Computed values

* La₂PdZnP₂O₂ (P4̄m2): PBEsol atomic volume 17 Å^3/atom
* C24H20Si (P-421c), +0.5% biaxial strain in the (110) plane: HSE06+D3 atomic volume 10 Å^3/atom [measured: unstrained C24H20Si (P-421c): volume = 10.29 Å³/atom (293 K, diffraction)]